{"formula": "USiO4", "sg": "No. 141", "xc": "r²SCAN", "formation energy [eV/atom]": -3.35, "experimental value": "formation enthalpy = -1970 kJ/mol (powder, 298 K, oxide melt solution calorimetry)"}
{"formula": "HfOsAl2", "sg": "No. 225", "xc": "r²SCAN", "formation energy [eV/atom]": -0.33}
{"formula": "CuCd2GaTe4", "sg": "I-42m", "xc": "r2SCAN+rVV10", "formation energy [eV/atom]": -0.39}
{"formula": "La2Fe2Si2N", "sg": "No. 12", "xc": "r²SCAN", "formation energy [eV/atom]": -0.75}
{"formula": "YMnFe4S4", "sg": "P2/m", "xc": "r²SCAN", "formation energy [eV/atom]": -0.68}
{"formula": "NbTeBr3", "sg": "No. 13", "xc": "r2SCAN+rVV10", "formation energy [eV/atom]": -0.91}
{"formula": "Zr3Al4C6", "sg": "No. 166", "xc": "r²SCAN", "formation energy [eV/atom]": -0.58}
{"formula": "ArCr2CF2", "sg": "P-3m1", "xc": "r2SCAN+rVV10", "formation energy [eV/atom]": -1.34}